Task: estimate the MACE-MPA-0 (machine-learned potential) result for BaAgInGa2 in Imm2.
Answer: volume per atom 25.4 Å³ per atom

Q: What does r²SCAN+SOC give for CaAuZn$_3$ in I4mm?
A: The volume per atom is 19.2 Å³ per atom.

Task: estimate the r²SCAN result for Cd5Cu in Pmmm.
Answer: volume per atom 19.7 Å³ per atom

Q: What does PET-OMat-S (machine-learned potential) give for Au$_3$Zn$_2$Al in Cmmm (external pressure of 10 GPa)?
A: The volume per atom is 15.1 Å³ per atom.

Q: What does r²SCAN give for wurtzite ZnS in P6$_3$mc (external pressure of 6 GPa)?
A: The volume per atom is 18.3 Å³ per atom.
In the lab, ZnS (P63mc) at ambient pressure shows a volume of 19.81 Å³/atom (diffraction).

Q: What does EAM (force field) give for AgAu$_3$Al$_4$ in I4mm (remark: doubtful: it relaxed to a cell whose proportions differ from the given one's by over 8%)?
A: The volume per atom is 17.5 Å³ per atom.

Task: estimate the rev-vdW-DF2 result for ordered ZrS$_{0.5}$Se$_{0.5}$Te in P3m1 (+1% axial strain in the [11$\bar{2}$0] direction).
Answer: volume per atom 27.6 Å³ per atom

Task: estimate the HSE result for Cs$_3$H$_2$F in Immm.
Answer: volume per atom 30.8 Å³ per atom